Crystal; Symmetry; System; Method; Remark; Result; expt.
Ni6Si2Y3; Im-3m, cubic; uniaxial [111] strain of +1.2%; SevenNet-0 (machine-learned potential); -; average volume per atom 15.5 Å3/atom; -
AgAl6CoCu2; P3m1, trigonal; uniaxial [0001] strain of +1.6%; SevenNet-l3i5 (machine-learned potential); -; "ΔE vs. the undeformed cell 1.119 meV/atom; tension-positive uniaxial stress 1.409 GPa"; -
rutile stannic oxide; -; +1.5% (001) biaxial strain; PET-OMat-S (machine-learned potential); without LO-TO splitting; highest optical phonon frequency at Γ 679 cm⁻¹; unstrained SnO2 (rutile, P42/mnm): highest zone-centre phonon = 779.2 cm⁻¹ (powder, Raman)
GeMgO6SiZn; R3, rhombohedral; uniaxial [0001] strain of +1%; PBE; doubtful; hole conductivity effective mass (directional harmonic mean) 2.946 m₀; -